Task: estimate the r2SCAN+rVV10 result for Mn4(OH)9F7·H2O [P1, No. 1].
Answer: atomic volume 9.4 Å³/atom

Task: estimate the r2SCAN+rVV10 result for Ta2WO8 [Cmcm, No. 63].
Answer: bulk modulus 165 GPa

Task: estimate the the study of adsorption in HSE06+D4 (starting from r2SCAN's structures) result for the (001) facet of W2ReGa [P4/nmm, No. 129].
Answer: ΔE_ads of H (HSE06-D4) -0.73 eV

Task: estimate the DFT-r2SCAN result for the (105) surface of HfZrAgH3 [P4/nmm].
Answer: surface formation energy 1.55 J/m2

Q: What does r2SCANh give for RbLaTa2O7 (rubidium lanthanum tantalate) [P4/mmm, No. 123]?
A: The formation energy is -3.22 eV atom⁻¹.

Q: What does DFT-HSE06 give for wurtzite magnesium telluride?
A: The atomic volume is 33.8 Å³/atom.
In the lab, it shows a volume of 33.00 Å³/atom (diffraction).

Task: estimate the band alignment in G0W0 (on r2SCAN's bands) result for the (001) facet of beta-lead monoxide (atoms: as cut, against: water).
Answer: quasiparticle ionisation energy (IE) from G_0W_0 6.04 eV, G0W0 electron affinity 2.93 eV, conduction-band margin for H₂ generation at pH 7 from one-shot GW 1.10 eV, depth of the G₀W₀ valence band maximum below the water oxidation level at pH 7 0.78 eV and lower of the HER and OER driving forces at pH 7 (G0W0) 0.78 eV

Task: estimate the DFT-PBEsol result for TiReB3 [Cmcm, No. 63].
Answer: shear modulus 205 GPa and elastic modulus (E) 506 GPa

Task: estimate the r2SCAN+rVV10 result for the (010) surface of Ba3SnSi3Se [Cc].
Answer: VBM depth below vacuum 3.31 eV

Task: estimate the r2SCAN+U+rVV10 result for TiSb(PO4)3 [R-3].
Answer: atomic volume 12.9 Å³/atom

Task: estimate the r2SCAN+rVV10 result for Hg3Cd8MoS12 [P1, No. 1].
Answer: net magnetic moment μ 0.00 μ_B/atom

Task: estimate the r2SCAN+rVV10 result for the (311) facet of AuI (gold monoiodide) [Cmcm, No. 63] (remark: perhaps lowered by a distortion).
Answer: surface formation energy 0.09 J/m2